Mg2C (Fm-3m)
functional: r²SCAN
volume: 13 Å³ per atom

LaAgNb$_{4}$O$_{12}$ (No. 26)
functional: r²SCAN
volume: 14 Å³ per atom

KAlPo2 (I4/mcm)
functional: r2SCAN+rVV10
volume: 34 Å³ per atom

AgAuBr4 (P-42c)
functional: r2SCAN+rVV10
volume: 31 Å³ per atom

Na$_{4}$PdF$_{2}$ (No. 139)
functional: r²SCAN
volume: 16 Å³ per atom

Sr$_{2}$Ga$_{3}$SnH$_{3}$ (No. 156)
functional: r2SCAN+rVV10
volume: 18 Å³ per atom

CsSnF3 (R3c)
functional: rev-vdW-DF2
volume: 23 Å³ per atom
experimental value: CsSnF3 (P21/c): volume = 22.72 Å³/atom (296 K, diffraction)

CsBa$_{2}$H$_{2}$I$_{3}$ (No. 99)
functional: r²SCAN
volume: 36 Å³ per atom

Sr$_{2}$Au$_{5}$Cd$_{6}$O$_{2}$ (No. 139)
functional: r2SCAN+rVV10
volume: 18 Å³ per atom

RePt (No. 123)
functional: r²SCAN
volume: 15 Å³ per atom

TiO$_{2}$ (No. 10)
functional: r²SCAN
volume: 11 Å³ per atom
experimental value: TiO2 (P42/mnm): volume = 10.41 Å³/atom (diffraction)

TiTaS$_{4}$ (No. 10)
functional: r²SCAN
volume: 20 Å³ per atom

Sc$_{2}$Mg$_{2}$HgCd$_{3}$ (No. 160)
functional: GGA-PBEsol
volume: 20 Å³ per atom

ZrTiGeO$_{6}$ (No. 149)
functional: r²SCAN
volume: 11 Å³ per atom

NaAuZn (P4/nmm)
functional: GGA-PBE
volume: 22 Å³ per atom

Tb$_{2}$AgZn (No. 123)
functional: r²SCAN
volume: 23 Å³ per atom

La$_{3}$ZrO (No. 221), spin-restricted
functional: r²SCAN
volume: 26 Å³ per atom

CuSe (P63mc)
functional: r²SCAN
volume: 20 Å³ per atom
experimental value: CuSe (P63/mmc): volume = 19.31 Å³/atom (diffraction)

thenardite-type Cd$_{2}$SiO$_{4}$
functional: r²SCAN
volume: 13 Å³ per atom

ZnMn$_{2}$O$_{3}$ (No. 44)
functional: r2SCAN+U
volume: 13 Å³ per atom

KCuOF$_{2}$ (No. 123)
functional: r²SCAN
volume: 12 Å³ per atom

Ti2BN (Cmcm)
functional: r2SCAN+rVV10
volume: 10 Å³ per atom

LiCuAl$_{2}$ (No. 225)
functional: r²SCAN
volume: 13 Å³ per atom

Sc2Zr4O2Se9 (C2/m)
functional: r2SCAN+rVV10
volume: 23 Å³ per atom

CsYTe2 (R-3m)
functional: r2SCAN+rVV10
volume: 39 Å³ per atom

LiNi$_{3}$H$_{4}$ (No. 221)
functional: GGA-PBE
volume: 6 Å³ per atom

YbMgGa$_{4}$ (No. 187)
functional: r²SCAN
volume: 19 Å³ per atom

Mg2TaN3 (C2/m)
functional: r²SCAN
volume: 10 Å³ per atom

MgMoO$_{4}$ (No. 215)
functional: r²SCAN
volume: 13 Å³ per atom
experimental value: MgMoO4 (C2/m): volume = 13.23 Å³/atom (293 K, diffraction)

CsSc$_{3}$Bi$_{2}$Te$_{2}$ (No. 166)
functional: r2SCAN+rVV10
volume: 31 Å³ per atom

TaNiB$_{2}$ (No. 62)
functional: r²SCAN
volume: 9 Å³ per atom
experimental value: volume = 9.58 Å³/atom (diffraction)

(NO$_{2}$)ClF$_{6}$ (No. 65)
functional: r2SCAN+rVV10
volume: 12 Å³ per atom